Calculated properties

CoRu2Si (space group F-43m), in the unit cell of Fe2CoSi / LDA / magnetization M 0.4 Bohr magnetons per atom
Co2Ni8PdPt (space group C2/m) / PBEsol / magnetization M 0.8 Bohr magnetons per atom
Cs4O4Pt (space group C2/m), -1.5% biaxial strain parallel to (001) / r2SCAN / longest O bond length in the first coordination shell 1.945 Å / out-of-plane strain ε_⊥ for the (001) orientation 0.989 %
FeIn5Yb (space group P4/mmm) / PBEsol+SOC (remark: not the ground state; 4f moments left out) / N(E) within ~0.2 eV of E_F 0.736 states/eV per atom / maximum site-projected spin moment 1.644 μ_B / maximum magnitude of the site-projected orbital moment 0.101 μ_B
NiTlSe (space group C2/m) / r2SCAN / lattice parameter along the a axis 12.66 Å / length of lattice vector b 3.558 Å / cell length c 5.990 Å / volumetric mass density 8.430 g/cm^3 / mean nearest-neighbour distance 2.459 Å / β angle of the conventional unit cell 92.75 degrees
BiGeTe3 (space group P21/m) / r2SCAN+rVV10 / N(E) within ~0.2 eV of E_F 0.485 states/eV per atom
Fe3LaO9Sr2 (space group P-3m1), +0.5% biaxial strain parallel to (0001) / PBEsol / calculated E_g 0.0 eV
MoZn (space group I4/mmm), +2% biaxial strain parallel to (100) / PBEsol / mean atomic volume 15 Å3/atom
6H-silicon carbide / LDA / onset energy of strong light absorption (abs. coeff. 10/μm) 4.537 eV / reflectivity at 589 nm 22.80 % / real part of the complex refractive index at 589 nm 2.827 / extinction coefficient k at 589 nm 0.000 / real part of the complex refractive index at 193 nm 3.818 / extinction coefficient k at 193 nm 1.827 [lab value: refractive index 2.67 (α, 6H)]
Mg2S2SeZn (space group Cmc21) / r2SCAN / E_f -1.4 eV atom⁻¹
SrCoCu4 (space group P-6m2) / vdW-DF-cx / N(E) within ~0.2 eV of E_F 0.877 states/eV per atom / spin polarization near the Fermi level -64.83 % / maximum site-projected spin moment 1.010 μ_B
Ba3Ir2O9Sr (space group P-3m1) / v2-sregTM / N(E) within ~0.4 eV of E_F 0.352 states/eV per atom / spin polarization near the Fermi level -46.41 % / maximum site-projected spin moment 1.141 μ_B
Fe2Ge2Yb (space group I4/mmm), NSP calculation / BLYP (remark: doubtful: it includes the strain energy of another functional's geometry) / relative energy vs. the run started from ferromagnetic order 98.47 meV per Fe atom
Al2CuIr2MnZr2 (space group Fmm2) / PBEsol / E_f -0.6 eV atom⁻¹
BrF3Ta (space group C2/m) / r2SCAN+D3(BJ) / mean atomic volume 20 Å3/atom
CoNiPt (space group P3m1) / EAM (force field) / mean atomic volume 12 Å3/atom
Co3Pt2Si5 (space group P4/mmm) / HSE06 / lowest q = 0 optical phonon frequency ν_opt (minus sign if imaginary) -63.66 cm⁻¹
Al3Ga2Sb5 (space group Cm) / PET-OMAD-S (machine-learned potential) / mean atomic volume 29 Å3/atom
Mn3Ni (space group I4/mmm), at 2 GPa / PBEsol (remark: doubtful) / mean atomic volume 10 Å3/atom
Bi2CdK2Rb2 (space group R-3m) / B3PW91 / calculated lowest direct band-gap energy E_dir 1.386 eV
cubic perovskite barium ruthenate, at 12 GPa / HSEsol / magnetization M 0.4 Bohr magnetons per atom [lab value: BaRuO3 (3C cubic perovskite, Pm-3m) at ambient pressure: saturation moment per atom 0.16 μB]
Al4Ca2Ge3Li (space group P-4m2) / HSE06 / calculated E_g 0.0 eV
Co4Hf3V (space group P4/mmm) / HISS / magnetization M 0.6 Bohr magnetons per atom
Mg2SrZn2 (space group I4/mmm) / rev-vdW-DF2 (remark: doubtful: it includes the strain energy of another functional's geometry) / E_f -0.2 eV atom⁻¹
Mg2CoSn (space group P63/mmc), +0.5% biaxial strain in the (0001) plane / MVS / N(E) within ~0.2 eV of E_F 0.560 states/eV per atom
Hf2TiSiO8 (space group P2/m) / HSE06+BSE / E_b (lowest direct exciton) 0.527 eV / refractive index at 589 nm including excitonic effects 2.209
In4Sb2Se9 (space group Cm) / r2SCAN+D3(BJ) / E_f -0.5 eV atom⁻¹
MoCu3Al6 (space group P3m1) / PBEsol / N(E) within ~0.2 eV of E_F 0.367 states/eV per atom
Al4Ga3InN8 (space group P3m1), at 12 GPa / HSE06 / change in cell volume -5.181 %
B2 CoGa (space group Pm-3m), +1.5% biaxial strain in the (111) plane / HSE06 / mean atomic volume 12 Å3/atom [lab value: unstrained CoGa (Pm-3m): volume 11.98 Å³/atom (diffraction)]
BiCZr6 (space group R-3), in the unit cell of Zr6CSb / SevenNet-0 (machine-learned potential) / bulk modulus B 78 GPa
La3Mg5ScGa6 (space group F222) / MACE-MPA-0 (machine-learned potential) / mean atomic volume 24 Å3/atom